Calculated properties

AlNbO4 in No. 18 by DSH -> computed energy gap 4.54 eV
NbS2 in No. 194 by GFN1-xTB (tight binding) (remark: doubtful: it relaxed to a cell whose proportions differ from the given one's by over 8%) -> average volume per atom 15.5 Å^3/atom
B2 CaO by r²SCAN50 -> computed energy gap 8.02 eV; vs measured: CaO (Fm-3m): band gap 7.0 eV
ordered Sn0.4Ge0.6S0.2Se0.8 in No. 160, +1.2% (10-10) biaxial strain by HSE06 -> computed energy gap 0.42 eV
ordered Cd0.5Zn0.5Se0.25Te0.75 in No. 38 by PBEsol -> conduction-band effective mass 0.06 mₑ
Zr2STe3 in P-3m1 by sX-LDA -> computed energy gap 0.00 eV
CHfTi2 in No. 194 by PBEsol -> wavenumber of the lowest-lying optical phonon at the Brillouin zone centre (negative if imaginary) 28.26 cm-1
inverse Heusler CoGeMn2 in No. 216, uniaxial strain ε = +3.6% along [110] by PBEsol+DMFT -> maximum long-time d-shell magnetic moment in the paramagnetic phase 2.799 Bohr magnetons, maximum equal-time d-shell moment 3.121 Bohr magnetons
IrAg7 in Fm-3m by PBEsol -> near-Fermi-level density of states (DOS, window half-width ≈ 0.2 eV) 0.412 states/eV per atom, shear modulus (VRH average) 38.98 GPa, modulus of elasticity (Hill average) 107.2 GPa, C11 168.7 GPa, C12 129.4 GPa, C44 61.43 GPa
Cu3Au-type Ni3Pt, spin-paired calculation by OFR2 -> average volume per atom 11.6 Å^3/atom
Br4Cs2Ge in No. 139 by r2SCAN -> shear modulus (VRH average) 7.74 GPa, modulus of elasticity (Hill average) 20.22 GPa, C11 39.49 GPa, C12 6.41 GPa, C13 7.93 GPa
HgMn3Se3Te in No. 156, ferromagnetically ordered by LDA -> largest atomic spin magnetic moment 4.836 Bohr magnetons
Ag2Cs2Se4Zr in No. 1 by HSE06 -> average volume per atom 34.9 Å^3/atom
AlAs2In2P in No. 156, at p = 3 GPa by r2SCAN -> computed energy gap 1.11 eV
BaCuO2 in No. 65 by r²SCAN+rVV10 -> average volume per atom 15.0 Å^3/atom
CaCoZn3 in No. 221, at p = 15 GPa by r2SCAN -> near-Fermi-level density of states (DOS, window half-width ≈ 0.2 eV) 0.353 states/eV per atom
GaPdSc in No. 62 by PBEsol -> lattice parameter a 6.208 angstrom, cell length b 4.344 angstrom, c-axis lattice parameter 7.504 angstrom, density 7.257 g/cc, average distance from each atom to its closest neighbor 2.607 angstrom, minimum Pd–neighbor distance d_min 2.516 angstrom; vs measured: a = 6.281, b = 4.358, c = 7.552 Å (X-ray diffraction, on the paper's own axes)
CoH6NaPb in No. 8 by PBEsol -> density 5.384 g/cc, average distance from each atom to its closest neighbor 1.721 angstrom, lattice parameter a 8.176 angstrom, cell length b 4.722 angstrom, c-axis lattice parameter 4.716 angstrom, interaxial angle β in the conventional cell 90.15 °
Ni7Pb in No. 225 by PBEsol -> average volume per atom 11.8 Å^3/atom
Ag6Cu in No. 148 by MACE-MPA-0 (machine-learned potential) -> average volume per atom 17.3 Å^3/atom
Ni3O5Sr2 in No. 65 by PET-OMat-S (machine-learned potential) -> shear modulus (VRH average) 51.29 GPa, modulus of elasticity (Hill average) 128.6 GPa, VRH Poisson's ratio 0.253, speed of sound (longitudinal, polycrystalline) 5.399 km/s, transverse elastic wave velocity in the polycrystal 3.103 km/s, θD^el 431.5 K
PtIrNi in P3m1 by PBEsol -> near-Fermi-level density of states (DOS, window half-width ≈ 0.2 eV) 1.736 states/eV per atom, degree of spin polarisation around EF -4.05 %, largest atomic spin magnetic moment 0.457 Bohr magnetons
FeCo4Mn8 in C2/m, at 8 GPa by PBEsol (remark: doubtful: the average over energy may be far from the value at the Fermi level itself, and can even change the other way) -> near-Fermi-level density of states (DOS, window half-width ≈ 0.4 eV) 1.286 states/eV per atom
Ba2InO4 in No. 139 by r2SCAN -> lattice parameter a 4.223 angstrom, c-axis lattice parameter 13.27 angstrom, density 6.365 g/cc, average distance from each atom to its closest neighbor 2.255 angstrom